Simulation summary

Compound & Symmetry & Case & Theory & Remark & Result & measured \\
\hline
Ba$_2$SiO$_4$ & #11 & -3.6% biaxial strain parallel to (100), zero out-of-plane strain & r2SCAN-L & doubtful & CBM effective mass 1.13 m₀ & - \\
LaPdCuZn & #160 & ε$_{biax}$ = -0.5% in the (0001) plane & PET-OMat-S (machine-learned potential) & - & E$_{strain}$ 0.401 meV per atom; average in-plane stress (tensile positive) -0.655 GPa & - \\
LaTlInAsSe4 & P2/m & - & r2SCAN & - & crystallographic density D$_x$ 6.083 g/cm^3; mean nearest-neighbour distance 2.930 Å; unit cell dimension a 7.289 Å; lattice constant b 4.185 Å; cell length c 7.974 Å; interaxial angle β in the conventional cell 107.7 ° & - \\
AuCu3-type PuAl$_3$ & - & - & r2SCAN & not the ground state; doubtful & heat of formation -0.34 eV atom⁻¹ & PuAl3 (phase not stated): formation enthalpy -180.8 kJ/mol \\
NbPt$_3$ & #221 & - & PET-OMat-S (machine-learned potential) & - & Hill shear modulus 79.18 GPa; Hill-averaged Young's modulus 214.6 GPa; elastic stiffness constant C$_{11}$ 330.7 GPa; elastic stiffness constant C$_{12}$ 204.9 GPa; elastic stiffness constant C$_{44}$ 92.35 GPa; Poisson's ratio ν$_H$ in the Hill approximation 0.355 & - \\
Hf$_4$NbN$_4$ & #87 & 20 GPa & r2SCAN & - & electronic DOS in a window of about ±0.2 eV centered on the Fermi energy 0.282 states/eV per atom & - \\
Bi8TeSe3P2 & Pm & - & mBEEF & - & electronic DOS in a window of about ±0.4 eV centered on the Fermi energy 0.352 states/eV per atom & - \\
Ti2TaC & P63/mmc & at 15 GPa & HSE03 & - & volume 13.2 A^3/atom & - \\
ZrPd2Sb & P63/mmc & - & PET-OMat-S (machine-learned potential) & - & Hill shear modulus 31.92 GPa; Hill-averaged Young's modulus 88.82 GPa; elastic stiffness constant C$_{11}$ 181.9 GPa; elastic stiffness constant C$_{12}$ 145.8 GPa; elastic stiffness constant C$_{13}$ 97.02 GPa; elastic stiffness constant C$_{33}$ 186.2 GPa & - \\
Mg$_3$In$_2$O$_6$ & #160 & - & SevenNet-l3i5 (machine-learned potential) & - & Hill shear modulus 45.76 GPa; Hill-averaged Young's modulus 121.2 GPa; elastic stiffness constant C$_{11}$ 194.8 GPa; elastic stiffness constant C$_{12}$ 117.9 GPa; elastic stiffness constant C$_{13}$ 66.91 GPa; elastic stiffness constant C$_{33}$ 163.5 GPa & - \\
Ga4PAsSb2 & I-42m & - & r2SCANh & - & theoretical band gap 1.07 eV & - \\
Ta$_5$C$_3$Sb$_2$ & #166 & - & r2SCAN & - & heat of formation -0.40 eV atom⁻¹ & - \\
MgHfTiO$_5$ & #36 & - & r2SCAN & - & volume 12.2 A^3/atom & - \\
Ti$_3$Al & #194 & ε$_{biax}$ = -1.2% in the (10$\bar{1}$0) plane & r2SCAN+D3(BJ)-ATM & - & volume 16.1 A^3/atom & unstrained Ti3Al (P63/mmc): volume 16.72 Å³/atom (300 K, diffraction) \\
W$_3$Co$_2$Al$_3$ & #189 & ε$_{biax}$ = +1.2% in the (11$\bar{2}$0) plane & EAM (force field) & doubtful: the cells may differ in a second way, such as a distortion that only some of them made, so their differences needn't come from the stated change & volume 16.0 A^3/atom & - \\
TiSn$_3$SSe$_7$ & #156 & 4 GPa & r2SCAN+D3(BJ) & - & volume 22.6 A^3/atom & - \\